{"formula": "Al₆CuMo₂Ni", "sg": "Amm2", "xc": "PBEsol", "average volume per atom [Å³ per atom]": 14}
{"formula": "C₇H₈S", "sg": "P2₁", "xc": "optB86b-vdW", "calculated bandgap energy [eV]": 3.5}
{"formula": "AgAl₄Cu", "sg": "C2/m", "xc": "HSE06", "remark": "doubtful: it includes the strain energy of another functional's geometry", "ΔE_f [eV/atom]": 0.0}
{"formula": "Ba2NiAl", "sg": "R3m", "xc": "HSE06", "ΔE_f [eV/atom]": -0.1}
{"formula": "BiNaO₆Sn₂", "sg": "C2/m", "xc": "mBJ", "average electron effective mass [m_e]": 0.56}
{"formula": "In₂NiO₄", "sg": "Imma", "xc": "PBEsol", "remark": "doubtful", "N(E) within ~0.4 eV of E_F [states/eV per atom]": 0.334, "spin polarisation in the vicinity of the Fermi level [%]": -13.19}
{"formula": "FeGe₄La₂Rh", "sg": "Amm2", "case": "+0.75% (010) biaxial strain", "xc": "r2SCAN", "maximum distance from La to its first-shell neighbors [angstrom]": 3.737, "out-of-plane strain ε_⊥ for the (010) orientation [%]": -0.590}
{"formula": "Ni2GaSnAl", "sg": "Cm", "xc": "mBEEF", "N(E) within ~0.4 eV of E_F [states/eV per atom]": 0.245}
{"formula": "F₆MoNi", "sg": "R3̄", "xc": "PBEsol", "Hill-averaged shear modulus G_H [GPa]": 26.78, "aggregate Young's modulus Y (VRH) [GPa]": 62.72, "elastic modulus C11 [GPa]": 56.42, "elastic modulus C12 [GPa]": -0.42, "elastic modulus C13 [GPa]": 29.94, "elastic modulus C33 [GPa]": 89.28}
{"formula": "O₃SiZn", "sg": "Ibam", "case": "under uniaxial strain of +2% in the [001] direction, other dimensions fixed", "xc": "PET-OMat-S (machine-learned potential)", "strain energy [meV per atom]": 5.093, "uniaxial tensile stress (negative in compression) [GPa]": 5.641}
{"formula": "Ge₂Ta", "sg": "Pnma", "xc": "HSE06", "calculated bandgap energy [eV]": 0.0, "observed": "Ge2Ta (phase not stated): band gap 0 eV (metallic, no gap)"}
{"formula": "CsCl-type SrTe", "sg": "Pm-3m", "case": "at 2 GPa", "xc": "HSE06", "calculated E_g^dir [eV]": 0.982, "m_h* (harmonic average over directions) [m_e]": 0.254, "median optical transition energy E_med [eV]": 5.323, "observed": "SrTe (Fm-3m) at ambient pressure: smallest direct gap 3.6 eV (optical spectroscopy)"}
{"formula": "O₈PSc₂V", "sg": "I4̄m2", "case": "at a pressure of 6 GPa", "xc": "HSE06+BSE", "binding energy E_bind of the lowest momentum-direct exciton [eV]": 0.825, "energy of the first bright exciton [eV]": 4.016, "refractive index at 589 nm including excitonic effects": 2.135}
{"formula": "ZnInAlTe4", "sg": "I-4", "xc": "PET-OMAD-S (machine-learned potential)", "elastic modulus C44 [GPa]": 25.51, "Poisson's ratio from the Hill-averaged bulk and shear moduli": 0.249, "polycrystalline P-wave velocity [km/s]": 3.117, "polycrystalline shear wave velocity [km/s]": 1.803, "Debye temperature from elastic constants [K]": 188.7}
{"formula": "Cd₂PbSe₄Zn", "sg": "P1", "case": "P1 chemical order, 54% hetero-pairs", "xc": "HSE06", "ΔE_f [eV/atom]": -0.7}
{"formula": "CrF₅Ni", "sg": "C2/c", "xc": "r2SCAN", "remark": "doubtful", "average electron effective mass [m_e]": 4.15}